LDA gives a sheet of BiInSe3 (space group R3m) (3 layers) (remark: doubtful) an ionization energy of 5.3 eV.
r2SCAN gives a 2D sheet of orthorhombic GeS (space group Pnma) (4-layer slab) an ionization energy of 5.1 eV. Experimentally, GeS (orthorhombic layered, Pnma) has an ionisation energy of 5.74 eV (XPS).
r²SCAN+rVV10 predicts that a 2D sheet of GeSb$_2$Te$_4$ (space group R3m) (1L nanosheet) (remark: doubtful) has an ionization energy of 5.2 eV.
PBEsol gives a tetragonal O$_3$W(100) slab (space group P4/ncc) (10.5 Å thick film) an ionization energy of 8.6 eV.